DFT results

crystal & space group & case & measured & functional & remark & result \\
\hline
Mo4Al3Ge5 & P3212 & - & - & r2SCAN meta-GGA & the magnetic order is undecided & highest magnetic moment on any atom 0.07 μ_B; magnetization 0.02 T; Fermi-level spin polarization magnitude 9 %; energetic preference for ferromagnetism over the lowest-lying alternative ordering 0.0 meV per magnetic atom \\
TaO2Br (tantalum dioxide bromide) & Im-3 & - & - & r2SCAN meta-GGA & - & cell volume per atom 21.4 Å³ per atom \\
AlTaO4 & I41md & temperature: 300 & AlTaO4 (C2/m): thermal conductivity = 3.9 W/(m K) (polycrystal, 94.5% dense, 298 K, laser flash with DSC heat capacity) & r2SCAN meta-GGA & - & c-axis phonon thermal conductivity κph at T = 300 K (Boltzmann transport equation, r²SCAN meta-GGA) 10.66 W/mK \\
Nb(BO3)(TeO3) & P3 & - & - & r2SCAN+rVV10 & - & net magnetic moment μ 0.00 μ_B/atom \\
Sn3Sb2Te2 & R-3m & - & - & vdW-DF3-opt2 & - & net magnetic moment μ 0.00 μ_B/atom \\
Sc3ZrN3 & Cm & - & - & DFT (PBEsol) & - & density 4.86 g/cm³; formation energy with respect to competing phases 32 meV per atom; density of states at the Fermi level 0.39 per eV per atom \\
GeNb3O3Br8F & P1 & - & - & r2SCAN meta-GGA & - & cell volume per atom 25.7 Å³ per atom \\
TiPoTe & P3m1 & - & - & r2SCAN+rVV10 & - & calculated band gap 0.00 eV \\